Calculated properties

Na$_{2}$Rb$_{2}$PBr in P4mm was studied in DFT-PBE, where its softest optical mode frequency at q = 0 (negative if unstable) equals 43.62 1/cm.
Within GW (G0W0@PBE), BiLiF$_{6}$ in R$\bar{3}$ is found to have a theoretical energy band gap of 6.18 eV.
Within EAM (force field), PtCo in P4/mmm (on the lattice of PdPt) is found to have a softest optical mode frequency at q = 0 (negative if unstable) of 127.1 1/cm.
Ni$_{3}$Co$_{4}$TiSi$_{4}$ in Pm was studied in PET-OMat-S (machine-learned potential), where its isotropic shear modulus μ (Hill approximation) equals 62.86 GPa and its E$_{VRH}$ equals 170.2 GPa.
Within DFT-PBE, NiCoIrMo in Pmmm (+1.5% shear strain between [100] and [001]) is found to have a density of states N(E) averaged over approximately E$_{F}$ ± 0.2 eV of 1.094 states/eV per atom and an average Fermi velocity of 2.430 10⁵ m/s.
Within DFT-PBE, FePt$_{3}$ in Pm$\bar{3}$m (on the lattice of Pt3Sn) is found to have an elastic stiffness constant C$_{12}$ of 89.27 GPa, an elastic stiffness constant C$_{44}$ of 58.17 GPa, a largest atomic spin magnetic moment of 3.370 μB, a Drude ħω_p (rms average over x, y and z) of 5.266 eV, a bulk resistivity × MFP, directional mean of 9.392 10⁻¹⁶ Ω m² and a Poisson's ratio (Voigt–Reuss–Hill average) of 0.310. Measurements on unstrained FePt3 (Pm-3m) find an ordered moment of 3.3 μB (for Fe).
Within DFT-PBE, tausonite (TiSrO$_{3}$) (+2.25% uniaxial strain along [111], other dimensions held) is found to have a ⟨d$_{NN}$⟩ of 2.141 Å, a min. O–1NN distance of 1.981 Å and a maximum distance from O to its first-shell neighbors of 1.981 Å.
A free-standing 2D crystal of SnGeS$_{2}$Se$_{2}$ was studied in DFT-PBEsol, where its in-plane ⟨Y$_{2D}$⟩ equals 70.14 N/m.
Sn$_{3}$SiC$_{4}$ in P$\bar{4}$3m (+2.4% biaxial strain in the (001) plane) was studied in DFT-PBE, where its theoretical minimum direct band gap equals 1.421 eV.
Within PET-OMat-S (machine-learned potential), Nb3Sb in Pm-3n (-1% biaxial strain in the (111) plane) is found to have an E$_{strain}$ of 2.583 meV/atom and an average in-plane stress (tensile positive) of -2.216 GPa.
Within DFT-PBE, Fe$_{3}$SrSi$_{2}$ in Imma is found to have a unit cell dimension a of 6.942 Å, a b of 9.479 Å and a c of 5.493 Å.
Cu2AuIn2 in P3m1 was studied in PET-OMat-S (machine-learned potential), where its isotropic shear modulus μ (Hill approximation) equals 24.17 GPa, its E$_{VRH}$ equals 66.00 GPa, its elastic stiffness constant C$_{11}$ equals 110.4 GPa, its elastic stiffness constant C$_{12}$ equals 78.42 GPa, its elastic stiffness constant C$_{13}$ equals 46.82 GPa and its elastic stiffness constant C$_{33}$ equals 172.5 GPa.
CoNiF4 in I4/mcm was studied in DFT (r2SCAN), where its magnetic moment equals 0.00 μ_B/atom.
Within AM05, SbCoO3 in P4mm (at 6 GPa) is found to have a density of states N(E) averaged over approximately E$_{F}$ ± 0.2 eV of 0.414 states/eV per atom.
Within PET-OMAD-S (machine-learned potential), MgGeN$_{2}$ in R3m (+2% biaxial strain in the (0001) plane) (remark: without LO-TO splitting) is found to have a highest phonon wavenumber at q = 0 (without LO–TO splitting) of 795 1/cm.
Within MACE-MPA-0 (machine-learned potential), AlFe$_{4}$ScN$_{2}$ in P$\bar{6}$m2 (remark: not the ground state) is found to have a volume per atom of 10.9 A^3/atom.
Al$_{2}$In$_{3}$As$_{2}$Sb$_{3}$ in Imm2 was studied in DFT-PBE, where its formation energy equals -0.19 eV/atom.
Cd$_{3}$HgS$_{4}$ in P3m1 was studied in DFT-PBE, where its harmonic mean of the directional hole effective masses equals 0.219 m_0.
Within vdW-DF2, Sn$_{2}$NiAg$_{5}$ in Pmm2 (at 6 GPa) is found to have a volume per atom of 19.4 A^3/atom.
In$_{2}$Co$_{3}$Te$_{2}$ in R$\bar{3}$m (no spin) was studied in DFT-PBE, where its density of states N(E) averaged over approximately E$_{F}$ ± 0.4 eV equals 1.010 states/eV per atom.
Ni$_{6}$FeCo in Cmmm was studied in SevenNet-0 (machine-learned potential), where its formation energy equals 0.00 eV/atom.
Within TPSS, NbHf$_{2}$IrO$_{8}$ in Cmm2 (remark: doubtful: it includes the strain energy of another functional's geometry) is found to have a formation energy of -2.62 eV/atom.
SnGe$_{4}$S$_{2}$Se$_{3}$ in R3m was studied in DFT-PBE, where its theoretical energy band gap equals 0.45 eV.
Within vdW-DF-cx, Mo$_{2}$S$_{3}$Se in P3m1 (-2% uniaxial strain along [0001]) is found to have a volume per atom of 18.0 A^3/atom.
AgMgSrN in F$\bar{4}$3m was studied in DFT-PBEsol, where its formation energy equals 0.29 eV/atom.
Within AM05, L12 ScPt3 in Pm-3m is found to have a Poisson's ratio (Voigt–Reuss–Hill average) of 0.290, a longitudinal wave velocity of the polycrystalline aggregate of 4.693 km s⁻¹, a shear sound speed (polycrystalline) of 2.551 km s⁻¹ and a Debye temperature derived from elastic moduli of 340.9 K.
Within PET-OMAD-S (machine-learned potential), Cu$_{3}$Mg$_{3}$Sb$_{4}$ in P$\bar{4}$3m (remark: without LO-TO splitting) is found to have a highest phonon wavenumber at q = 0 (without LO–TO splitting) of 233 1/cm.
NbTaLi$_{2}$O$_{6}$ in R$\bar{3}$ (at 6 GPa) was studied in DFT-PBE, where its volumetric change equals -3.802 %.
Within DFT (LDA), SnVSe$_{4}$ in P$\bar{3}$m1 (no spin) is found to have a density of states N(E) averaged over approximately E$_{F}$ ± 0.4 eV of 0.606 states/eV per atom and a ΔE with respect to the FM-initialized state of 62.14 meV per V atom.
Ni$_{6}$PtPd in Pmm2 was studied in DFT (r2SCAN), where its magnetic moment equals 0.68 μ_B/atom.
zinc-blende GaAs in F-43m was studied in PBE+rVV10L, where its volume per atom equals 23.4 A^3/atom. Experiment gives it a volume of 22.59 Å³/atom (diffraction).
Within DFT (r2SCAN), Ta3W3N4 in P4mm (+2.25% uniaxial strain along [001], other dimensions held) is found to have a ⟨d$_{NN}$⟩ of 2.196 Å, a min. W–1NN distance of 2.178 Å and a maximum distance from W to its first-shell neighbors of 2.332 Å.